How well do first-principles methods describe LaRh3B2 (P6/mmm)?

Volume
- calculated, MACE-MPA-0 (machine-learned potential): 13.93 Å³/atom
- calculated, PET-MAD-S 1.6 (machine-learned potential): 13.63 Å³/atom
- calculated, r²SCAN+rVV10: 13.52 Å³/atom
- calculated, r²SCAN: 13.64 Å³/atom
- calculated, SevenNet-l3i5 (machine-learned potential): 13.9 Å³/atom
- calculated, GGA-PBEsol: 13.35 Å³/atom
- calculated, BEEF-vdW: 13.97 Å³/atom
- calculated, SevenNet-0 (machine-learned potential): 13.93 Å³/atom
- calculated, GGA-PBE: 13.8 Å³/atom
- lab: 13.63 Å³/atom (diffraction)

Debye temperature
- calculated, r²SCAN: 444 K
- lab: 518 K (hexagonal kagome-layered structure, calorimetric, heat capacity)

Electron-phonon coupling
- calculated, r²SCAN: 0.83
- calculated, linear response in r²SCAN: 0.85
- calculated, GGA-PBEsol: 0.751
- calculated, linear response in PBEsol: 0.72
- lab: 0.43 (hexagonal kagome-layered structure, by McMillan's formula, heat capacity with McMillan formula)

Superconducting temperature
- calculated, isotropic Eliashberg theory in PBEsol: 4.7 K
- calculated, isotropic Eliashberg theory in r²SCAN: 6.5 K
- calculated, anisotropic Eliashberg theory in PBEsol: 5.9 K
- calculated, r²SCAN, by Allen and Dynes formula: 7.3 K
- calculated, anisotropic Eliashberg theory in r²SCAN: 7.6 K
- calculated, r²SCAN, by McMillan's formula: 6.9 K
- calculated, r²SCAN: 6.1 K
- lab: 2.82 K (CaCu5 type)
- lab: 2.7 K (CeCo3B2 type)
- lab: 2.5 K (roughly, from the heat capacity, on a polycrystal)

Lattice constant a
- calculated, r²SCAN: 5.488 Å
- calculated, GGA-PBEsol: 5.438 Å
- lab: 5.48 Å (CeCo3B2 type)
- lab: 5.483 Å (diffraction)
- lab: 5.484 Å (hexagonal kagome-layered structure, powder X-ray diffraction refinement)

Band gap
- calculated, LDA: 0.00 eV
- calculated, r²SCAN: 0.00 eV
- calculated, optB88-vdW: 0.00 eV
- calculated, BEEF-vdW: 0.00 eV
- calculated, MS2: 0.00 eV
- calculated, GGA-PBE: 0.00 eV
- calculated, r²SCAN+rVV10: 0.00 eV
- calculated, LAK: 0.00 eV
- calculated, PBEsol+DMFT: 0.00 eV
- calculated, WC: 0.00 eV
- calculated, GGA-PBEsol: 0.00 eV
- lab: 0 eV (CaCu5 type, a metal, no gap)